DFT results

When Sc5Cr in Cmmm, #65 is calculated with GGA-PBEsol (remark: not the ground state), the net spin moment is 0.52 μ_B/atom.

We ran HSE on Ga5AlP4Sb2 in Pmm2 (remark: without LO-TO splitting) and found that its highest-frequency Γ mode without LO–TO splitting is 417 cm⁻¹.

We ran BEEF-vdW on Cs2MgCl4 in I4/mmm and found that its cell volume per atom is 33.2 Å^3/atom. In the lab, Cs2MgCl4 (Pnma) shows a volume of 34.72 Å³/atom (diffraction).

When CNH6F in R3m (+1.5% biaxial strain in the (0001) plane) is calculated with rVV10, the cell volume per atom is 8.4 Å^3/atom.

When MoIr5 in Cmmm, #65 (at 12 GPa) is calculated with GAM, the average DOS within approximately ±0.2 eV of the Fermi level is 0.750 states/eV per atom.

When Zn3CoN in P4/mmm, #123 is calculated with SCAN+rVV10, the cell volume per atom is 12.3 Å^3/atom.

We ran GGA-PBEsol on NaTaSe2 in P-6m2, #187 and found that its lowest zone-center optical phonon frequency (negative if imaginary) is 117.4 cm⁻¹, its average κL at room temperature is 6.256 W m-1 K-1, its lattice thermal conductivity perpendicular to the c axis at room temperature is 8.085 W m-1 K-1, its lattice thermal conductivity parallel to c (300 K) is 2.600 W m-1 K-1 and its average lattice thermal conductivity of the isotopically pure crystal at room temperature is 6.356 W m-1 K-1.

When TiTaGe in I4/mmm, #139 is calculated with HSE12s, the cell volume per atom is 16.9 Å^3/atom.

When LiNbO3-type ZnTiO3 in R3c, #161 (under uniaxial strain of -3% in the [0001] direction) is calculated with PBEsol+DMFT, the maximum long-time d-shell magnetic moment in the paramagnetic phase is 0.031 Bohr magnetons and the largest instantaneous d-shell magnetic moment is 1.166 Bohr magnetons.

We ran LDA on Li3CeBi2 in P-3m1, #164 (under biaxial strain of -0.75% in the (10-10) plane) and found that its net spin moment is 0.16 μ_B/atom.

We ran HSE on Li3Au3H4F2 in Cm, #8 and found that its calculated Eg is 2.02 eV.

When spinel CuGa2O4 in Fd-3m, #227 is calculated with r²SCAN (remark: doubtful: the cell's symmetry or starting geometry may have kept it from a lower structure), the average DOS within approximately ±0.4 eV of the Fermi level is 0.422 states/eV per atom and the maximum zone-centre phonon frequency ω_max of the modelled cell is 682.5 cm⁻¹.

When Ta3TiRh2 in P4mm, #99 is calculated with HSE (remark: doubtful: the cell is unstable against strain in DFT), the stiffness matrix element C11 is 205.4 GPa, the stiffness matrix element C12 is 299.2 GPa, the stiffness matrix element C13 is 193.6 GPa, the stiffness matrix element C33 is 239.2 GPa and the stiffness matrix element C44 is 103.0 GPa.

When Lu2O3 in C2/m, #12 is calculated with GGA-PBEsol, the total (electronic + ionic) dielectric constant is 33.6. Measurements on Lu2O3 (Ia-3) find a static permittivity of 12.9 (polycrystal, 298 K).

When Zn2Si in Immm, #71 is calculated with GGA-PBEsol, the enthalpy of formation is 0.20 eV per atom.

When TiTa3C2P2 in P3m1 (on the lattice of TiV3C2P2) is calculated with r2SCAN+SOC, the average DOS within approximately ±0.2 eV of the Fermi level is 0.227 states/eV per atom.

We ran HSE on CsCd4P3 in P4/mmm and found that its calculated Eg is 1.03 eV.

When Ga5P2As3 in C2 is calculated with SevenNet-0 (machine-learned potential) (remark: without LO-TO splitting), the highest-frequency Γ mode without LO–TO splitting is 326 cm⁻¹.

We ran LDA on Ti3NbN4 in Pm-3m, #221 and found that its average DOS within approximately ±0.2 eV of the Fermi level is 0.411 states/eV per atom.

We ran HSE on Co2Cu5Ni in P2/m, #10 (remark: doubtful: the cell isn't fully relaxed) and found that its net spin moment is 0.60 μ_B/atom.

We ran LDA on Mg2CdSc6In3 in C2/m (+2.4% biaxial strain in the (100) plane) and found that its average DOS within approximately ±0.4 eV of the Fermi level is 0.872 states/eV per atom, its strain-induced change in total energy is 5.932 meV atom⁻¹ and its mean in-plane stress (negative in compression) is 1.333 GPa.

We ran GGA-PBEsol on Nb4AuC2S in P-6m2 and found that its lowest zone-center optical phonon frequency (negative if imaginary) is 82.05 cm⁻¹, its phonon-limited basal-plane resistivity at room temperature is 29.57 uOhm cm, its c-axis electron-phonon resistivity at room temperature is 76.52 uOhm cm, its λe-ph is 0.480 and its electronic mean free path at room temperature is 4.651 nm.

When Ga5PAs3Sb in R3m is calculated with r²SCAN, the cell volume per atom is 23.4 Å^3/atom.

When Zr6InZn in Pm-3, #200 is calculated with rev-vdW-DF2, the average DOS within approximately ±0.2 eV of the Fermi level is 0.664 states/eV per atom.